We ran DFT-PBEsol on tetragonal gallium aluminum nitride Ga4AlN5 in I-4, tetragonal and found that its calculated lowest direct bandgap is 2.184 eV. Experiment gives Al0.2Ga0.8N (alloy, P63mc) an optical gap of 3.88 eV (film, 298 K, n-type, on sapphire, transmission cut-off near 320 nm, optical transmission).

When a freestanding sheet of MnFeP2S6 is calculated with DFT-PBE, the magnetization M is 0.50 μ_B/atom.

We ran DFT-PBE on orthorhombic lithium copper oxide LiCuO in Cmme, orthorhombic and found that its V/N is 12.8 A^3/atom. In experiments on LiCuO (I4/mmm), the volume is 11.50 Å³/atom (diffraction).

We ran DFT-r2SCAN on cubic SbRb3 and found that its m_h* (harmonic average over directions) is 0.971 m₀.

We ran DFT-PBE on a freestanding sheet of cadmium manganese chloride CdMnCl4 and found that its IP is 6.51 eV.

We ran MACE-MPA-0 (machine-learned potential) on orthorhombic magnesium copper oxide Mg2CuO3 in Immm, orthorhombic (-0.8% strain applied along the [010] axis) and found that its total energy per atom referenced to zero strain is 0.313 meV per atom and its σ (uniaxial, tension positive) is -1.318 GPa.

We ran PET-OMAD-S+D3(BJ) (machine-learned potential) on trigonal Cd2AsI in P3m1, trigonal (sheared by +4.5% between the [0001] and [1-100] axes) (remark: without LO-TO splitting) and found that its highest phonon wavenumber at q = 0 (without LO–TO splitting) is 226 1/cm.

We ran vdW-DF-cx on tetragonal strontium lanthanum gallium oxide SrLaGaO4 in I4mm, tetragonal and found that its V/N is 13.4 A^3/atom.

We ran MS2 on a freestanding sheet of zirconium tin telluride ZrSnTe4 (remark: doubtful: it includes the strain energy of another functional's geometry) and found that its formation energy is -0.47 eV atom⁻¹.

We ran WC on Pt3In5Al in P3m1 and found that its calculated electronic band gap is 0.00 eV.

We ran DFT-r2SCAN on monoclinic Cu2OSe in C2, monoclinic and found that its DOS within ~0.2 eV of E_F is 0.408 states/eV per atom and its mean carrier speed at the Fermi energy is 4.836 10⁵ m/s.

We ran DFT-PBE on TiVW2N2 in C2221 and found that its DOS within ~0.4 eV of E_F is 0.467 states/eV per atom.

When SnGeSi2O8 in Pm (+2% biaxial strain in the (001) plane) is calculated with MACE-MPA-0 (machine-learned potential), the total energy per atom referenced to zero strain is 8.922 meV per atom and the average in-plane stress (tensile positive) is 7.415 GPa.

When Heusler LiPd2Ga in Fm-3m is calculated with DFT-r2SCAN, the V/N is 13.6 A^3/atom.

When MnGa2Se4 in I-42m (-0.8% biaxial strain in the (001) plane) is calculated with DFT-PBE, the largest on-site spin moment is 4.072 Bohr magnetons, the total energy per atom referenced to zero strain is 0.889 meV per atom and the average in-plane stress (tensile positive) is -0.571 GPa. Measurements on unstrained MnGa2Se4 (I-4) find an ordered moment of 4.8 μB (for Mn, neutron powder diffraction at 4.2 and 3 K).

When rhombohedral tantalum tungsten carbide Ta5W2C7 in R-3m, rhombohedral (-2% strain applied along the [1-100] axis) is calculated with PET-OMat-S (machine-learned potential), the V/N is 10.9 A^3/atom.

We ran r²SCAN+D3(BJ) on rhombohedral SnSSe in R3m, rhombohedral (with the lattice vectors of WSSe) and found that its calculated electronic band gap is 0.00 eV. In experiments on SnSSe (alloy, P-3m1), the band gap is 1.59 eV (nanostructure, diffuse reflectance).

We ran PET-MAD-S 1.6+D3(BJ) (machine-learned potential) on trigonal In3GaSe2S2 in P3m1, trigonal and found that its bulk modulus B_0 is 32 GPa.

When CdZnS2 in P3m1 is calculated with GW (G0W0 from PBE), the calculated lowest direct bandgap is 2.268 eV.

We ran DFT-PBEsol on rhombohedral cadmium mercury zinc sulfide CdHgZn3S5 in R3m, rhombohedral ((11-20)-plane biaxial strain: -1.5%) and found that its c is 47.94 Å, its volumetric mass density is 5.252 g cm⁻³, its mean distance to the closest neighbouring atom is 2.358 Å, its shortest Zn nearest-neighbour distance is 2.298 Å, its longest Zn bond length in the first coordination shell is 2.366 Å and its out-of-plane strain normal to (11-20) is 1.596 %.

When orthorhombic Na4SeSO8 in F222, orthorhombic (-1.2% strain applied along the [100] axis) is calculated with DFT-PBEsol, the CBM effective mass is 0.66 m₀.

When cubic Ga4AsN3 in P-43m, cubic is calculated with DFT (LDA), the V/N is 13.6 A^3/atom.

When trigonal Ge3S4Se2 in P-3m1, trigonal is calculated with DFT (LDA), the DOS within ~0.2 eV of E_F is 0.156 states/eV per atom.

We ran GLLB-SC on trigonal GaAlPAs in P3m1, trigonal ((0001)-plane biaxial strain: -0.5%) and found that its CBM effective mass is 0.34 m₀.